Computed values

HSE06 hybrid DFT gives Ca3Ge4 (P63/m) a calculated energy band gap of 0.7 eV.
HSE06 hybrid DFT gives C12H8N4Nd2O14 (C2/c) (remark: 4f levels left out) a calculated energy band gap of 4.5 eV.
r2SCAN meta-GGA predicts that Ni3Sc2Si (R-3m) has a calculated energy band gap of 0.0 eV.
HSE06 hybrid DFT predicts that Ba5In4Te4Se7 (Imm2) has a calculated energy band gap of 1.8 eV.
HSE06 hybrid DFT predicts that Na2TcI6 (R-3) has a calculated energy band gap of 1.9 eV.
r2SCAN meta-GGA predicts that Ga3Ru4W (R-3m) has a calculated energy band gap of 0.0 eV.
HSE06 hybrid DFT predicts that C19H16N2O4 (P1) has a calculated energy band gap of 2.7 eV.
HSE06 hybrid DFT predicts that loellingite FeAs2 has a calculated energy band gap of 1.3 eV. Measurements on it find a band gap of 0.2 eV (marcasite, single crystal, electrical resistivity).
HSE06 hybrid DFT predicts that IrRu2ScC (P4/mmm) has a calculated energy band gap of 0.0 eV.
r2SCAN meta-GGA predicts that In3Hf12Mg (P4/mmm) has a calculated energy band gap of 0.0 eV.
HSE06 hybrid DFT predicts that TcNa3O4 (P2/c) has a calculated energy band gap of 1.4 eV.
HSE06 hybrid DFT predicts that monazite-type CaSO4 has a calculated energy band gap of 8.2 eV.
HSE06 hybrid DFT gives Ga3LaSrO7 (Cmm2) a calculated energy band gap of 5.0 eV.
HSE06 hybrid DFT gives FeLiRb2F6 (Fm-3m) a calculated energy band gap of 5.2 eV.
r2SCAN+rVV10 predicts that TlRbBr4 (Pnna) has a calculated energy band gap of 2.1 eV.
r2SCAN+rVV10 gives C3H9N3O3 (P-1) a calculated energy band gap of 4.1 eV.